Calculated properties

Task: estimate the r2SCAN+D3(BJ) result for orthorhombic C₃H₂₀N₄O₁₀ [Fmm2].
Answer: lowest optical phonon at the zone centre (negative if imaginary) 66.65 cm⁻¹

Task: estimate the PBEsol result for tetragonal RhPdNi₂Ge₂ [P4mm] ([100] axis strained by +1.5%, remaining dimensions unchanged).
Answer: density of states within about 0.2 eV of the Fermi level 0.406 states/eV per atom, energy relative to the unstrained cell 2.055 meV/atom and uniaxial stress, positive in tension 3.538 GPa

Task: estimate the HSE06+D3(BJ) result for orthorhombic C₇H₁₃Cl₂N [P2₁2₁2₁].
Answer: calculated smallest direct gap 6.473 eV

Task: estimate the MACE-MPA-0 (machine-learned potential) result for orthorhombic In₄GaB₂N₇ [Imm2] (remark: without LO-TO splitting).
Answer: highest zone-center phonon 908 cm-1

Q: What does PBEsol give for Cd2Hg4S3Se3 [Cm] (-1.6% biaxial strain in the (100) plane)?
A: The energy relative to the unstrained cell is 1.974 meV/atom and the mean in-plane stress, positive in tension is -0.705 GPa.

Task: estimate the HSE06 result for Pd8Ge [I4/mmm].
Answer: density of states within about 0.2 eV of the Fermi level 0.732 states/eV per atom

Q: What does r2SCAN give for elpasolite Cs₂KGaF₆ (uniaxial [001] strain of +2%)?
A: The volume is 18.3 Å³/atom.

Q: What does optB88-vdW give for tetragonal Au₃In₄Sn [P4mm] (at the lattice parameters of Cu₃In₄Sn) (remark: doubtful)?
A: The density of states within about 0.2 eV of the Fermi level is 0.436 states/eV per atom.

Task: estimate the HSE06 result for delafossite AgInO₂ [R-3m] (ε_biax = -3% in the (11-20) plane, all other strains zero).
Answer: calculated smallest direct gap 2.902 eV, energy relative to the unstrained cell 30.96 meV/atom and mean in-plane stress, positive in tension -11.71 GPa
Experiment gives unstrained AgInO2 (3-layer polytype, R-3m) a smallest direct gap of 3.0 eV (powder, diffuse reflectance).

Q: What does rSCAN give for tetragonal Pb₃ZrTi₂O₉ [P4/mmm] (under an applied pressure of 1.5 GPa)?
A: The electron effective mass is 0.78 m_e.

Task: estimate the PBEsol result for orthorhombic CrSn₂TaO₈ [Immm] (remark: doubtful).
Answer: hole mass (harmonic mean over directions) 3.039 m_e

Q: What does AM05 give for monoclinic Hf₂Ti₄PdSb [Pm] (remark: doubtful: it includes the strain energy of another functional's geometry)?
A: The formation energy is -0.36 eV/atom.